DFT results

| Crystal | Space group | lab value | Theory | Remark | Heat of formation [eV atom⁻¹] |
|---|---|---|---|---|---|
| ZrTiO4 | Cmmm | ZrTiO4 (orthorhombic alpha-PbO2 type, disordered, Pbcn): formation enthalpy -2015 kJ/mol (powder, 298 K, oxide-melt solution calorimetry with tabulated oxide enthalpies) | PBEsol | - | -3.3 |
| rhombohedral Co3CrSi4 | R3, No. 146 | - | PBE | doubtful: it includes the strain energy of another functional's geometry | -0.5 |